Calculated properties

Compound  Space group  System  Theory  Remark  Result  experiment
monoclinic Hf4NbCN4  Cm  -  r²SCAN+rVV10  -  electronic DOS in a window of about ±0.4 eV centered on the Fermi energy 0.313 states/eV per atom  -
hexagonal Mg2Sc3Pt3  P63/mcm  -  r²SCAN  -  electronic DOS in a window of about ±0.4 eV centered on the Fermi energy 0.647 states/eV per atom  -
tetragonal rutile vanadium dioxide  -  tungsten dopant on a vanadium site, 25% W  TPSS  -  electronic DOS in a window of about ±0.4 eV centered on the Fermi energy 0.391 states/eV per atom; spin polarization around the Fermi energy 95.67 %; net magnetic moment of the simulation cell (spin only) 5 μB; maximum local spin moment 1.302 μB  -
rhombohedral Sc2MnMoO6  R3  -  GGA-PBEsol  doubtful  electronic DOS in a window of about ±0.4 eV centered on the Fermi energy 0.368 states/eV per atom; spin polarization around the Fermi energy -75.36 %; maximum local spin moment 4.082 μB  -
trigonal LuAgSn  P31m  antimony dopant on a tin site (next to 3 Ag and 6 Lu), 1 in 9  GGA-PBEsol  -  electronic DOS in a window of about ±0.4 eV centered on the Fermi energy 0.261 states/eV per atom  -
Pd2In3  P-3m1  Ca substituting for In (11-fold site), 1 in 18  HSE12s  -  electronic DOS in a window of about ±0.4 eV centered on the Fermi energy 0.264 states/eV per atom  -
tetragonal BaAl2Si2  I4/mmm  neutral silicon monovacancy, 25-atom cell  GGA-PBEsol  -  electronic DOS in a window of about ±0.4 eV centered on the Fermi energy 0.335 states/eV per atom  -
triclinic ZnIn4Ga5  P1  thallium dopant on a gallium site (site 2 of 5), 1 in 15  HSE  -  electronic DOS in a window of about ±0.4 eV centered on the Fermi energy 0.351 states/eV per atom  -
triclinic Hf3CN2  P-1  neutral nitrogen-on-carbon antisite, 24-atom cell  optB88-vdW  -  electronic DOS in a window of about ±0.4 eV centered on the Fermi energy 0.268 states/eV per atom  -
hexagonal Y2NiGe3  P6/mmm  -  SOGGA  -  electronic DOS in a window of about ±0.4 eV centered on the Fermi energy 0.386 states/eV per atom  -
cubic Ti3Cu  Pm-3n  -  HISS  -  electronic DOS in a window of about ±0.4 eV centered on the Fermi energy 0.689 states/eV per atom  -
monoclinic Fe2CoGaC  P2/m  sulfur dopant on a carbon site, 1 in 6  r²SCAN  -  electronic DOS in a window of about ±0.4 eV centered on the Fermi energy 0.543 states/eV per atom; spin polarization around the Fermi energy -40.40 %; net magnetic moment of the simulation cell (spin only) 31.97 μB; maximum local spin moment 2.286 μB  -
hexagonal BaGaGe  P63/mmc  silicon dopant on a germanium site, 6.25% Si  HSE  -  electronic DOS in a window of about ±0.4 eV centered on the Fermi energy 0.370 states/eV per atom  -
B20 PtAl  P213  -  rev-vdW-DF2  -  electronic DOS in a window of about ±0.4 eV centered on the Fermi energy 0.240 states/eV per atom  -
orthorhombic VFe2Pd6  Fmmm  -  r²SCAN  doubtful  electronic DOS in a window of about ±0.4 eV centered on the Fermi energy 0.664 states/eV per atom; spin polarization around the Fermi energy -53.15 %; maximum local spin moment 3.385 μB  -
InSbTe2  -  two-dimensional (2D) nanosheet  GGA-PBEsol  doubtful  electronic DOS in a window of about ±0.4 eV centered on the Fermi energy 0.311 states/eV per atom  -
L12 NbRh3  -  platinum dopant on a rhodium site, 16.7% Pt  HSE  -  electronic DOS in a window of about ±0.4 eV centered on the Fermi energy 0.444 states/eV per atom  -
TaWS3Se  -  neutral S vacancy (site 2 of 3) in a sheet, 36-atom cell  HSE  -  electronic DOS in a window of about ±0.4 eV centered on the Fermi energy 0.153 states/eV per atom  -
Pt4CuAg3Bi8  P-3m1  -  r²SCAN  -  electronic DOS in a window of about ±0.4 eV centered on the Fermi energy 0.366 states/eV per atom; energy relative to the composition-weighted average of PtAgBi2 and PtCuBi2 in their P-3m1 forms 11.18 meV per atom  -
monoclinic Y3Co7Ni2  C2/m  neutral yttrium-on-nickel antisite, 36-atom cell  EV93  -  electronic DOS in a window of about ±0.4 eV centered on the Fermi energy 1.062 states/eV per atom; spin polarization around the Fermi energy -55.53 %; net magnetic moment of the simulation cell (spin only) 23.3 μB; maximum local spin moment 1.414 μB  -
orthorhombic iron distannide (FeSn2)  Fmmm  -  HSEsol  -  electronic DOS in a window of about ±0.4 eV centered on the Fermi energy 0.286 states/eV per atom; maximum local spin moment 2.836 μB  FeSn2 (I4/mcm): ordered moment 1.7 μB (for Fe, at 5 K)
orthorhombic V3Cr5  Cmmm  neutral vanadium-on-chromium antisite (site 3 of 3), 32-atom cell  HSE  -  electronic DOS in a window of about ±0.4 eV centered on the Fermi energy 0.612 states/eV per atom  -
cubic Fe3As  Pm-3n  neutral iron-on-arsenic antisite, 32-atom cell  r²SCAN  -  electronic DOS in a window of about ±0.4 eV centered on the Fermi energy 0.464 states/eV per atom; spin polarization around the Fermi energy -39.00 %; net magnetic moment of the simulation cell (spin only) 67.84 μB; maximum local spin moment 2.979 μB  -
hexagonal LaRh3Ga2  P6/mmm  neutral lanthanum monovacancy, 36-atom cell  r²SCAN  -  electronic DOS in a window of about ±0.4 eV centered on the Fermi energy 0.462 states/eV per atom  -